Formula, Symmetry, Case, Theory, Volume [Å³ per atom], experiment
thortveitite (Sc2Si2O7), C2/m, +1% biaxial strain in the (001) plane, DFT-PBE, 11.9, unstrained Sc2Si2O7 (C2/m): volume = 11.47 Å³/atom (diffraction)
alpha-cesium tin iodide, Pm3̄m, +1.6% strain applied along the [001] axis, r2SCAN+SOC, 49.3, "unstrained CsSnI3 (Pnma): volume = 43.59 Å³/atom (300 K, diffraction)"
CdBeSeTe, P3m1, -, MACE-MPA-0 (machine-learned potential), 26.1, -
InGaAlAs3, Imm2, -, SCAN, 24.5, -
NaNbO₂, P6₃/mmc, -, optB88-vdW, 11.1, volume = 11.01 Å³/atom (diffraction)
Pb4C3Ge, P-4m2, -, DFT-r2SCAN, 21.8, -
PbAl2TiO6, I-42m, -, DFT-PBEsol, 10.0, -
La₅Pb₃, P6₃/mcm, +2.4% isotropic strain within the (0001) plane, DFT-PBE, 36.3, -